Simulation summary

1. tetragonal BaTiO$_3$ (#99): r²SCAN+D3(BJ) (remark: without LO-TO splitting) ω$_{max}$(Γ) 541 cm⁻¹ [lab value: highest zone-centre phonon = 519 cm⁻¹ (polycrystal, Raman)]
2. CuAu-type PtNi: SevenNet-0 (machine-learned potential) (remark: without LO-TO splitting) ω$_{max}$(Γ) 221 cm⁻¹
3. MoSSe (#186): MACE-MPA-0+D3(BJ) (machine-learned potential) (remark: without LO-TO splitting) ω$_{max}$(Γ) 433 cm⁻¹ [lab value: MoSSe (Janus 2H-type monolayer, P3m1): highest zone-centre phonon = 441 cm⁻¹ (monolayer, 298 K, Raman)]
4. gamma-TiAl (#123), under uniaxial strain of +1% in the [100] direction: DFT (PBE) (remark: without LO-TO splitting) ω$_{max}$(Γ) 296 cm⁻¹
5. K$_6$NBr$_3$ (#225): DFT (PBEsol) (remark: without LO-TO splitting) ω$_{max}$(Γ) 316 cm⁻¹
6. AlB$_2$N$_3$ (#44): DFT (PBE) (remark: without LO-TO splitting) ω$_{max}$(Γ) 928 cm⁻¹
7. hexagonal-diamond Ge (#194): PET-MAD-S 1.6 (machine-learned potential) (remark: without LO-TO splitting) ω$_{max}$(Γ) 290 cm⁻¹ [lab value: highest zone-centre phonon = 299 cm⁻¹ (4-layer polytype, powder, Raman)]
8. CsPbCl$_3$ (#221), constrained to the CsPbBr$_3$ lattice: PET-OMAD-S (machine-learned potential) (remark: without LO-TO splitting) ω$_{max}$(Γ) 68 cm⁻¹
9. GaIn$_2$SbAs$_2$ (#119): PBE+D4 (remark: without LO-TO splitting) ω$_{max}$(Γ) 237 cm⁻¹
10. CaI$_2$, freestanding sheet: DFT (PBEsol) (remark: without LO-TO splitting) ω$_{max}$(Γ) 224 cm⁻¹
11. InGaPSb (#25), -2.4% equibiaxial strain in (001), other strain components zero: DFT (PBE) (remark: without LO-TO splitting) ω$_{max}$(Γ) 307 cm⁻¹
12. Mg2Zn3O5 (Cm): rigid-ion Morse (force field) (remark: without LO-TO splitting) ω$_{max}$(Γ) 647 cm⁻¹
13. Cs$_2$SiF$_6$ (#225), at a pressure of 10 GPa: r2SCAN meta-GGA (remark: without LO-TO splitting) ω$_{max}$(Γ) 750 cm⁻¹ [lab value: Cs2SiF6 (Fm-3m) at ambient pressure: highest zone-centre phonon = 723 cm⁻¹ (powder, infrared absorption in Nujol mull)]
14. Ta$_2$WVP$_4$ (#156): SevenNet-l3i5 (machine-learned potential) (remark: without LO-TO splitting) ω$_{max}$(Γ) 414 cm⁻¹
15. SnHgSeTe (#160): optB88-vdW (remark: without LO-TO splitting) ω$_{max}$(Γ) 113 cm⁻¹
16. CsCl-type RuHf: r2SCAN meta-GGA (remark: without LO-TO splitting) ω$_{max}$(Γ) 170 cm⁻¹